Simulation summary

GFN1-xTB (tight binding) gives Ga3PAs2 [Imm2] (remark: without LO-TO splitting) a highest optical phonon frequency at Γ of 308 cm-1.

DFT-PBE gives cubic Pb2HfRuO6 [Fm-3m] a net magnetization of 0.20 μ_B/atom.

PET-MAD-S 1.6+D3(BJ) (machine-learned potential) predicts that monoclinic In3Ga3N4Sb2 [Cm] has a polycrystalline shear modulus in the Voigt-Reuss-Hill approximation of 28.50 GPa, a Young's modulus (Voigt–Reuss–Hill average) of 77.33 GPa, an isotropic Poisson ratio (VRH) of 0.357, a longitudinal wave speed cL in a polycrystal of 4.371 km/s, a polycrystalline shear wave velocity of 2.063 km/s and a Debye temperature from elastic wave velocities of 265.6 K.

r2SCAN+rVV10 predicts that CdHgZnTe3 [Cm] (remark: doubtful: it includes the strain energy of another functional's geometry) has a formation enthalpy of -0.39 eV/atom.

DFT-PBE predicts that rock-salt TiN [Fm-3m] has a density of states N(E) averaged over approximately EF ± 0.2 eV of 0.406 states/eV per atom and a mean magnitude of the group velocity on the Fermi surface of 7.274 10⁵ m/s.

MACE-MPA-0 (machine-learned potential) predicts that tetragonal ScBa2NbO6 [P4/mmm] has a softest optical mode frequency at q = 0 (negative if unstable) of -181.7 cm-1.

DFT-PBE gives tetragonal LaTiGe [P4/nmm] (in the unit cell of YTiGe) a density of states N(E) averaged over approximately EF ± 0.2 eV of 1.118 states/eV per atom.

DFT (r2SCAN) gives orthorhombic W2O5 [Cmmm] ((001) in-plane biaxial strain of +1%) a density of states N(E) averaged over approximately EF ± 0.2 eV of 0.274 states/eV per atom.

PET-MAD-S 1.6 (machine-learned potential) predicts that Mg3In3Si2 [Pm] has a softest optical mode frequency at q = 0 (negative if unstable) of 30.92 cm-1.

DFT-PBE gives tetragonal TiTaNbCo9 [P4mm] ((001) in-plane biaxial strain of +1%) a strain component in the direction normal to (001) of -0.961 %.

PBE+D3(BJ) gives trigonal AuAgBrI [P3m1] an atomic volume of 28.7 Å³ per atom.

HSE06@PBE predicts that orthorhombic HfSnO4 [Cmmm] (+1.2% strain applied along the [001] axis) has a calculated E_gap of 4.12 eV.

HSE06@PBE predicts that M-type LuTaO4 [C2/c] has a calculated smallest valence-to-conduction band gap at the same k-point of 6.098 eV.

MACE-MPA-0 (machine-learned potential) gives monoclinic Ti3W9Al4 [C2] a softest optical mode frequency at q = 0 (negative if unstable) of 66.90 cm-1.

optB88-vdW predicts that rhombohedral AgLiTa2O6 [R3] (in the unit cell of NaLiTa2O6) (remark: doubtful) has a hole effective mass (harmonic mean over directions) of 1.914 m₀.

MACE-MPA-0 (machine-learned potential) gives orthorhombic NaAgGeO3 [Pmm2] (remark: without LO-TO splitting) a highest optical phonon frequency at Γ of 801 cm-1.

DFT-PBE gives orthorhombic NdNi2GeC [Cmcm] a formation enthalpy of -0.35 eV/atom.

DFT-PBEsol predicts that tetragonal Rb3NbTe4 [I-42m] (remark: doubtful) has a hole effective mass (harmonic mean over directions) of 2.310 m₀.

MACE-MPA-0 (machine-learned potential) gives TiTaCo3Al3 [Pmm2] a softest optical mode frequency at q = 0 (negative if unstable) of 41.32 cm-1.

MACE-MPA-0 (machine-learned potential) gives monoclinic GeSiO4 [P2_1] an atomic volume of 15.9 Å³ per atom.

SevenNet-l3i5 (machine-learned potential) gives orthorhombic Mg3Cd3Mn2O8 [Pmm2] (remark: not the ground state; without LO-TO splitting) a highest optical phonon frequency at Γ of 500 cm-1.

PET-OMat-S+D3(BJ) (machine-learned potential) gives monoclinic Ga2O3 a softest optical mode frequency at q = 0 (negative if unstable) of 109.0 cm-1.

PBE+D3(BJ) gives monoclinic W4S3Se5 [Cm] (-1.5% strain applied along the [010] axis) a calculated E_gap of 0.82 eV.

DFT-PBE predicts that monoclinic InAl2AsBi2 [Cm] has an atomic volume of 31.9 Å³ per atom.

PET-OMat-S (machine-learned potential) gives NaLaW2Se8 [I-4] a polycrystalline shear modulus in the Voigt-Reuss-Hill approximation of 8.94 GPa, a Young's modulus (Voigt–Reuss–Hill average) of 24.39 GPa, an elastic tensor component C11 of 47.24 GPa, an elastic tensor component C12 of 23.00 GPa, an elastic tensor component C13 of 23.23 GPa and an elastic tensor component C33 of 38.12 GPa.

DFT-PBEsol predicts that alpha-VSO5 [P4/n] (collinear AFM, moments changing sign from one (100) plane to the next) has a largest on-site spin moment of 0.982 μB and a relative energy vs. FM start of 3.15 meV per V atom.

rev-vdW-DF2 predicts that hexagonal PbZnTe2 [P-6m2] has a lattice parameter a of 4.347 Å, a lattice parameter c of 18.38 Å, a density of 5.827 g/cm^3 and a ⟨dNN⟩ of 2.796 Å.

DFT-PBEsol predicts that rhombohedral GaInO3 [R32] (-1.5% strain applied along the [0001] axis) has an atomic volume of 11.1 Å³ per atom. Measurements on unstrained GaInO3 (P63/mmc) find a volume of 11.42 Å³/atom (diffraction).

DFT-PBE gives rhombohedral PbSnSe2 [R-3m] an atomic volume of 28.9 Å³ per atom.

r2SCAN+rVV10 predicts that a 2D sheet of MnOBr has a calculated E_gap of 0.00 eV.

DFT-PBEsol predicts that NaBiS2 [R-3m] (+3% uniaxial strain along [11-20], other dimensions held) has an energy relative to the unstrained structure of 5.604 meV/atom and a tension-positive uniaxial stress of 2.546 GPa.

DFT (LDA) predicts that hexagonal TlI [P6_3/mmc] has a calculated E_gap of 2.44 eV. When TlI (Cmcm) is measured, the band gap is 2.8 eV.